DFT results

GaB₅As₆ (Cm, no. 8), substitutional germanium on the arsenic site (Ge_{As}) (site 5 of 6), site fraction 1/18 | r2SCAN meta-GGA | a-axis lattice constant: 13.08 Å | lattice constant b: 3.429 Å | unit cell dimension c: 8.353 Å | ⟨dNN⟩ (dopant site, 4-fold coordination): 2.088 Å | change in cell volume per atom: -0.259 %
Pb2SSe (R-3m) | DFT (PBE) | a-axis lattice constant: 4.321 Å | unit cell dimension c: 21.17 Å | theoretical density: 7.644 g/cm³ | avg. NN distance rNN: 3.037 Å | shortest interatomic distance: 3.017 Å
Ga₃InTe₂S₂ (P3m1, no. 156), substitutional iodine on the tellurium site (I_{Te}) (site 2 of 2), site fraction 1/8 | PBE+D3(BJ) | a-axis lattice constant: 3.923 Å | unit cell dimension c: 16.26 Å | ⟨dNN⟩ (dopant site, 3-fold coordination): 2.795 Å | change in cell volume per atom: -0.115 %
MgBaGe, (100) film, film thickness ~12 Å | DFT (PBEsol) | a-axis lattice constant: 4.633 Å | lattice constant b: 7.812 Å | avg. NN distance rNN: 2.959 Å | thickness d from the bottommost to the topmost atom: 9.432 Å
HfZrTiN3 (P3m1), W substituting for Ti, 1 in 4 | r2SCAN meta-GGA | a-axis lattice constant: 3.167 Å | unit cell dimension c: 7.659 Å | ⟨dNN⟩ (dopant site, 6-fold coordination): 2.220 Å | change in cell volume per atom: 0.114 %
CuIr (P4/mmm, no. 123) | DFT (PBEsol) | a-axis lattice constant: 2.654 Å | unit cell dimension c: 3.671 Å | theoretical density: 16.43 g/cm³ | avg. NN distance rNN: 2.625 Å | shortest interatomic distance: 2.625 Å
ZnInAlO4 (Imma) | DFT (PBEsol) | a-axis lattice constant: 5.916 Å | lattice constant b: 6.119 Å | unit cell dimension c: 8.589 Å | theoretical density: 5.793 g/cm³ | avg. NN distance rNN: 1.974 Å | average distance d_avg from In to the 6 nearest atoms: 2.143 Å
CoNiCu (P3m1) | DFT (PBE) | a-axis lattice constant: 2.501 Å | unit cell dimension c: 6.204 Å
GeSi3O8 (C2/m) | r2SCAN meta-GGA | a-axis lattice constant: 8.466 Å | lattice constant b: 5.454 Å | unit cell dimension c: 4.244 Å | theoretical density: 4.828 g/cm³ | avg. NN distance rNN: 1.774 Å | average distance d_avg from Ge to the 6 nearest atoms: 1.868 Å
C54 TiSi2 (Fddd), Ga substituting for Si, 6.25% Ga | DFT (PBE) | a-axis lattice constant: 4.824 Å | lattice constant b: 8.292 Å | unit cell dimension c: 8.595 Å | ⟨dNN⟩ (dopant site, 10-fold coordination): 2.713 Å | change in cell volume per atom: 1.114 %
quartz-type GeO₂ | DFT-LDA | a-axis lattice constant: 4.877 Å | unit cell dimension c: 5.642 Å; vs expt.: a = 4.99, c = 5.65 Å (α, quartz type (C8))
ordered CsI₀.₇₅Br₀.₂₅ (Im3̄m, no. 229) | DFT (PBE) | a-axis lattice constant: 9.207 Å
ZrO2 (Ccce), Y substituting for Zr, under +1.5% of biaxial strain in the (110) plane, 25% Y | DFT (PBE) | a-axis lattice constant: 5.200 Å | lattice constant b: 5.200 Å | unit cell dimension c: 5.359 Å | ⟨dNN⟩ (dopant site, 4-fold coordination): 2.258 Å | change in cell volume per atom: 2.574 %
SbSeI (Pnma) | r²SCAN+D3(BJ) | a-axis lattice constant: 8.837 Å | lattice constant b: 4.139 Å | unit cell dimension c: 10.53 Å; vs expt.: a = 8.708, b = 4.131, c = 10.422 Å (on the paper's own axes)
LuLaO₃ (P3m1, no. 156) | DFT (PBEsol) | a-axis lattice constant: 3.729 Å | unit cell dimension c: 5.855 Å | theoretical density: 8.522 g/cm³ | avg. NN distance rNN: 2.255 Å | average distance d_avg from Lu to the 4 nearest atoms: 2.166 Å
Ba₂Ag₂PBi (P6̄m2, no. 187), substitutional cesium on the barium site (Cs_{Ba}), 5.56% Cs substitution | DFT (PBEsol) | a-axis lattice constant: 4.695 Å | unit cell dimension c: 9.091 Å | ⟨dNN⟩ (dopant site, 12-fold coordination): 3.622 Å | change in cell volume per atom: 0.967 %
WMo2Si6 (C222) | DFT (PBE) | a-axis lattice constant: 4.617 Å | lattice constant b: 7.990 Å | unit cell dimension c: 6.620 Å
MnP-type ZrTe (Pnma) | DFT (PBE) | a-axis lattice constant: 7.433 Å | lattice constant b: 3.791 Å | unit cell dimension c: 7.022 Å | theoretical density: 7.345 g/cm³ | avg. NN distance rNN: 2.889 Å | shortest interatomic distance: 2.889 Å; vs expt.: a = 7.391, b = 3.772, c = 6.943 Å (293 K, diffraction, on the paper's own axes)
In₂PBr (Pmn2₁, no. 31), substitutional tellurium on the bromine site (Te_{Br}), site fraction 1/8 | PBE+D3(BJ) | a-axis lattice constant: 3.879 Å | lattice constant b: 11.57 Å | unit cell dimension c: 5.339 Å | ⟨dNN⟩ (dopant site, 2-fold coordination): 2.788 Å | change in cell volume per atom: 1.264 %
Cu₅AgI₆ (Pm, no. 6) | DFT (PBE) | a-axis lattice constant: 7.595 Å | lattice constant b: 4.362 Å | unit cell dimension c: 10.77 Å | β (conventional cell): 90.21 °
CoPt2NiSi4 (Pm), Au substituting for Ni, 1 in 4 | DFT (PBE) | a-axis lattice constant: 5.375 Å | lattice constant b: 3.508 Å | unit cell dimension c: 5.920 Å | ⟨dNN⟩ (dopant site, 10-fold coordination): 2.662 Å | change in cell volume per atom: 2.144 %
CuPt-ordered Ga2AsSb (R3m), P substituting for As, 1 in 7 | r2SCAN meta-GGA | a-axis lattice constant: 4.166 Å | unit cell dimension c: 20.43 Å | ⟨dNN⟩ (dopant site, 4-fold coordination): 2.434 Å | change in cell volume per atom: -0.794 %
Ga₂InN₃ (P3m1, no. 156), substitutional zinc on the gallium site (Zn_{Ga}) (site 3 of 4), site fraction 1/12 | DFT (PBEsol) | a-axis lattice constant: 3.292 Å | unit cell dimension c: 16.26 Å | ⟨dNN⟩ (dopant site, 4-fold coordination): 2.051 Å | change in cell volume per atom: 0.191 %
PtSiCSn (R3m, no. 160) | rev-vdW-DF2 | a-axis lattice constant: 3.296 Å | unit cell dimension c: 41.83 Å
YAlO3 (R-3c) | DFT (PBE) | a-axis lattice constant: 5.305 Å | unit cell dimension c: 12.75 Å | theoretical density: 5.254 g/cm³ | avg. NN distance rNN: 1.975 Å | average distance d_avg from Y to the 3 nearest atoms: 2.246 Å; vs expt.: YAlO3 (orthorhombic perovskite, Pnma): density 5.35 g/cm³
fcc In | DFT (PBEsol) | a-axis lattice constant: 4.658 Å | theoretical density: 7.545 g/cm³ | avg. NN distance rNN: 3.294 Å | shortest interatomic distance: 3.294 Å; vs expt.: In (distorted ccp, I4/mmm): density 7.31 g/cm³
Ge2Sc2Te5 (P-3m1) | rev-vdW-DF2 | a-axis lattice constant: 4.168 Å | unit cell dimension c: 17.07 Å
2H-MoTe₂, substitutional tungsten on the molybdenum site (W_{Mo}), 1-in-8 doping, with +2% equibiaxial strain parallel to (0001) | rev-vdW-DF2 | a-axis lattice constant: 3.604 Å | unit cell dimension c: 13.91 Å | ⟨dNN⟩ (dopant site, 6-fold coordination): 2.747 Å | change in cell volume per atom: 0.045 %
ordered Cd₀.₅Hg₀.₅S, (11-20) film, film thickness ~8 Å | DFT (PBEsol) | a-axis lattice constant: 6.750 Å | lattice constant b: 7.188 Å | avg. NN distance rNN: 2.477 Å | thickness d from the bottommost to the topmost atom: 6.593 Å
Ni₇Pt₂Fe₂Mn (Pmm2, no. 25) | DFT (PBE) | a-axis lattice constant: 3.643 Å | lattice constant b: 3.671 Å | unit cell dimension c: 10.89 Å
ordered SnS₀.₂₅Se₁.₇₅ (C2, no. 5) | r2SCAN meta-GGA | a-axis lattice constant: 12.01 Å | lattice constant b: 6.103 Å | unit cell dimension c: 12.10 Å | theoretical density: 4.569 g/cm³ | avg. NN distance rNN: 2.515 Å | β (conventional cell): 119.7 °
monoclinic WZnSr₂O₆ | DFT (PBEsol) | a-axis lattice constant: 5.603 Å | lattice constant b: 5.601 Å | unit cell dimension c: 9.678 Å | theoretical density: 6.975 g/cm³ | avg. NN distance rNN: 2.055 Å | β (conventional cell): 125.3 °; vs expt.: a = 5.63, b = 5.606 Å (powder X-ray diffraction, on the paper's own axes)